DFT results

| Compound | Symmetry | System | experiment | Functional | Remark | Result |
|---|---|---|---|---|---|---|
| PdNiSi | P-62m | - | - | DFT-r2SCAN | doubtful: it includes the strain energy of another functional's geometry | enthalpy of formation -0.61 eV atom⁻¹ |
| B20 RuSi (001) | - | t_film = 4.7 Å | - | DFT (LDA) | - | work function φ 4.89 eV |
| ZrGe3Si2N8 | Imm2 | Sn substituting for Ge (6-fold site), 1 in 6 | - | DFT-PBE | - | ΔE_sub 0.98 eV |
| In₂NAs (100) | Pmn2₁ | t_film = 5.8 Å | - | DFT-r2SCAN | - | surface energy σ 0.62 J/m2 |
| In3NPSb | P3m1 | (11-20) surface, 8.1 Å film | - | DFT-PBEsol | - | electron affinity (EA) 4.43 eV |
| Cd₂SSe (100) | Pmn2₁ | t_film = 6.2 Å | - | DFT (LDA) | - | surface energy σ 0.46 J/m2 |
| spinel Sn₃N₄ | - | - | band gap = 1.55 eV (γ, spinel) | DFT-HSE06 | - | computed width of the largest electronic gap close to EF 1.658 eV; computed highest occupied to lowest unoccupied eigenvalue gap 1.658 eV |
| B3NP2 | Imm2 | (100) surface, 9.0 Å film | - | DFT-PBEsol | - | ionization potential 5.66 eV |
| Ba₂ZrSnO₆ | Fm3̄m | - | BaZr0.5Sn0.5O3 (alloy, Pm-3m): band gap = 4.2 eV (UV-vis diffuse reflectance at room temperature) | vdW-DF-C09 | - | computed width of the largest electronic gap close to EF 3.498 eV; computed highest occupied to lowest unoccupied eigenvalue gap 3.498 eV |
| Pt₃SSe₂Te₃ | P3m1 | 2D sheet, 2 layers thick | - | PBE+D3(BJ) | doubtful | work function φ 5.00 eV |
| Ni₃Fe (100) | I4/mmm | t_film = 7.1 Å | - | DFT-PBE | - | surface energy σ 2.28 J/m2 |
| L10 NiZn (110) | - | t_film = 9.6 Å | - | DFT-r2SCAN | - | work function φ 4.53 eV |
| In₃GaAlP₂As₃ | Cm | - | - | DFT-r2SCAN | - | directionally averaged hole effective mass (harmonic mean) 0.365 m₀; ΔE_mix vs. Cm In₄AlP₂As₃ and Cm Ga₄AlP₂As₃ 8.765 meV/atom |
| L21 NbFe₂Al (110) | - | t_film = 10.5 Å | - | MACE-MPA-0+D3(BJ) (machine-learned potential) | - | surface energy σ 2.68 J/m2 |
| Hf2SSe2Te | P3m1 | Br substituting for Te, 11.1% Br | - | r2SCAN+D3(BJ) | doubtful | D(E) averaged from about 0.4 eV below to about 0.4 eV above EF 0.142 states/eV per atom |
| orthorhombic SiS2 | Ibam | As substituting for S, 1 in 24 | - | PBE+D3(BJ) | - | ΔE_sub 2.28 eV |
| MgZnTe2 | R3m | (11-20) surface, 8.8 Å film | - | DFT-PBE | - | computed energy band gap 2.16 eV |
| PtSTe | - | 2D sheet | - | HSE06@PBE | doubtful | electron affinity (EA) 5.14 eV |
| Zr₂Br₇Cl | P1 | - | - | HSE06@PBE | - | computed energy band gap 4.17 eV |
| LaCu₂Si₂ (100) | I4/mmm | t_film = 6.2 Å | - | DFT-PBE | doubtful: it includes the strain energy of another functional's geometry | surface energy σ 1.41 J/m2 |
| TaNbP₂ | Imm2 | -2% biaxial strain in the (001) plane, {001} in the parent tetragonal cell | - | DFT-HSE06 | - | computed highest occupied to lowest unoccupied eigenvalue gap 0.186 eV |
| Cr₃Ga | Pm3̄n | Zn substitutional on Ga (Zn_{Ga}), 1 in every 8 substituted | - | DFT-PBEsol | - | ΔE_sub 0.90 eV |
| marcasite-type RuSb₂ (010) | - | t_film = 13.3 Å | - | DFT-PBEsol | - | surface energy σ 1.34 J/m2 |
| 6H-ZnS | - | Cu substitutional on Zn (Cu_{Zn}) (site 2 of 3), 1 in every 18 substituted | - | DFT-PBEsol | - | ΔE_sub 1.67 eV |